Calculated properties

According to PBE, Cr<sub>2</sub>PAs (P-6m2) (at 6 GPa) has a mean density of states in a window of roughly ±0.2 eV centred on E<sub>F</sub> of 0.729 states/eV per atom, an electron spin polarization in an energy window around E<sub>F</sub> of 16.74 % and a largest local magnetic moment (spin contribution) of 2.001 μ_B. At the PET-OMAD-S (machine-learned potential) level, PbF2 (Fm-3m) (+2.4% biaxial strain in the (001) plane) shows a total energy per atom referenced to zero strain of 5.699 meV/atom and a ⟨σ<sub>∥</sub>⟩ (tension positive) of 2.308 GPa. According to PBEsol, PdNi (P-3m1) has a net magnetic moment μ of 0.51 Bohr magnetons per atom. At the r2SCAN level, zinc-blende SiGe (F-43m) (remark: without LO-TO splitting) shows a highest Γ-point phonon frequency of 416 cm^-1. Experimentally, Si0.5Ge0.5 (diamond-type random alloy, Fd-3m) has a highest zone-centre phonon of 490 cm⁻¹ (film, 300 K, Raman scattering). At the mBJ level, CaAl<sub>2</sub>HfO<sub>6</sub> (I-42m) shows a directional harmonic mean hole mass ⟨1/m<sub>h</sub>*⟩⁻¹ of 1.188 m₀. At the vdW-DF2 level, ZrTiSi<sub>4</sub> (F222) (applied [010]–[100] shear of +1.12%) shows a mean density of states in a window of roughly ±0.2 eV centred on E<sub>F</sub> of 0.395 states/eV per atom, a total energy per atom referenced to zero strain of 0.492 meV/atom and a shear component of the stress tensor of 0.843 GPa. According to PBE, Ti<sub>4</sub>ZnGeC<sub>2</sub> (P-6m2) has an a of 3.075 angstrom, a lattice parameter c of 13.35 angstrom, a density ρ of 5.371 g/cm³, a nearest-neighbor distance averaged over all atoms of 2.289 angstrom, a minimum first-shell distance around C of 2.107 angstrom and a longest center-to-vertex distance in the C coordination polyhedron of 2.121 angstrom. At the MACE-MPA-0 (machine-learned potential) level, Sn<sub>2</sub>GeSi<sub>2</sub> (R3m) shows a bulk modulus K of 56 GPa. At the PBEsol level, Zn<sub>2</sub>InAlO<sub>5</sub> (P6<sub>3</sub>/mmc) shows a directional harmonic mean hole mass ⟨1/m<sub>h</sub>*⟩⁻¹ of 1.278 m₀. At the PBE level, YScAlN<sub>3</sub> (Imm2) (at 4 GPa) shows a directional harmonic mean hole mass ⟨1/m<sub>h</sub>*⟩⁻¹ of 0.384 m₀. According to PBEsol, YScN<sub>2</sub> (C2/m) (+1.6% axial strain along [100] at fixed cross-section) (remark: without LO-TO splitting) has a highest Γ-point phonon frequency of 600 cm^-1. According to PBE, Li3CuO3 (P42/mnm) (-3% biaxial strain in the (001) plane) has a perpendicular strain ε<sub>⊥</sub> along the (001) normal of 2.917 %.